| Compound | Symmetry | System | Theory | Remark | Result | measured |
|---|---|---|---|---|---|---|
| Ba2PrRuO6 | P4/mmm, no. 123 | +4.5% uniaxial deformation along [100] | GGA-PBEsol | doubtful: the run may have ended in a false, metastable or unconverged electronic or spin state | DOS near E_F (about ±0.2 eV) 0.932 states/eV per atom; spin polarization P close to the Fermi level -14.19 %; largest local spin magnetic moment μ_spin 0.995 μ_B; strain energy 27.81 meV atom⁻¹; stress along the uniaxial loading direction (positive for tension) 8.114 GPa | unstrained Ba2PrRuO6 (P21/c): ordered moment 2.2 μB (for Pr, give or take 0.1, at 7 K, by neutron diffraction) |
| Hf4CO | Imma, no. 74 | - | GGA-PBEsol | - | formation energy per atom -1.18 eV per atom | - |
| MgZr2ScRu2 | I4/mmm, no. 139 | - | vdW-DF | doubtful: it includes the strain energy of another functional's geometry | E − E(I4mm ordering) -4.829 meV atom⁻¹ | - |
| SnTiO3 | I4/m | - | r2SCAN meta-GGA | - | mean atomic volume 14.4 Å3/atom | - |
| K4ThS4 | C2/m | - | HSE06 hybrid DFT | - | mean first-shell distance at the S site 3.018 Å | - |
| C22H18N4O6S2 | P21/c | - | HSE06+D3 | - | calculated smallest direct gap 2.148 eV | - |
| CO2-III | - | pressure: 6 GPa | r²SCAN+rVV10 | - | mean atomic volume 10.5 Å3/atom | CO2 (Pa-3) at ambient pressure: volume 14.82 Å³/atom (150 K, diffraction) |
| CoAg2PdIn2 | P3m1, no. 156 | - | r2SCAN meta-GGA | - | magnetic moment 0.31 μB per atom | - |